| Formula | Space group | Case | Theory | Remark | Result | expt. |
|---|---|---|---|---|---|---|
| VCoSi (vanadium cobalt silicide) | #62 | (100) surface, 8.8 Å thick | BLYP | - | density of states within about 0.2 eV of the Fermi level 0.815 states/eV per atom | - |
| ilmenite LiNbO$_3$ | - | (0001) surface, 18.9 Å thick | HSE06@PBE | - | electron affinity 1.99 eV | LiNbO3 (R3c): electron affinity = 1.5 eV |
| SrZnPF | #129 | (100) surface, 4.0 Å thick | PBE | - | mean distance to the nearest neighbour 2.379 Å; distance between the film's outermost nuclei 2.679 Å; shortest distance between two atoms 2.370 Å | - |
| GeSiO$_4$ | #113 | - | B3LYP | - | calculated widest gap near the Fermi level 5.178 eV; calculated gap between filled and empty levels 5.178 eV | - |
| ScInN$_2$ (scandium indium nitride) | #123 | (110) surface, 9.1 Å thick | SevenNet-0 (machine-learned potential) | - | surface energy 0.77 J/m2 | - |
| HfO$_2$ (hafnium oxide) | #137 | neutral Cu$_\text{i}$ defect, supercell of 24 atoms | PBEsol | doubtful: the moment doesn't fit the electron count, so bands are partly filled on this k-mesh | net spin moment of the cell 0.524 μB; largest spin moment on one atom 0.097 μB | - |
| Hf$_3$TiN$_4$ (hafnium titanium nitride) | #221 | substitutional vanadium on the titanium site, 1 of 4 replaced | PBEsol | - | density of states within about 0.4 eV of the Fermi level 0.389 states/eV per atom | - |
| diamond cubic Si | #227 | neutral Cu$_\text{i}$ defect, supercell of 32 atoms | PBE | doubtful | net spin moment of the cell 0.276 μB; largest spin moment on one atom 0.023 μB | - |
| Sn$_5$SiC$_6$ | #157 | - | SevenNet-l3i5 (machine-learned potential) | - | shear modulus (Hill average) 76.42 GPa; Young's modulus (Hill average) 189.3 GPa; highest zone-centre vibration of the computed cell 696.2 cm⁻¹; energy of mixing from SiC and SnC in the P63mc structure 47.68 meV/atom | - |
| Sb2STe2 | - | neutral Sb vacancy (6-fold site) in a sheet, 35-atom cell | PBEsol | doubtful | work function 5.70 eV | - |
| fluorite-type CoSi2 | Fm-3m | - | PBEsol | - | lattice constant a 5.313 Å | a = 5.365 Å |
| Mg$_5$ZnS$_2$Se$_3$Te | #6 | - | PBEsol | - | hole mass (harmonic mean over directions) 0.501 m_e; energy of mixing from Zn6S2Se3Te and Mg6S2Se3Te in the Pm structure 14.86 meV/atom | - |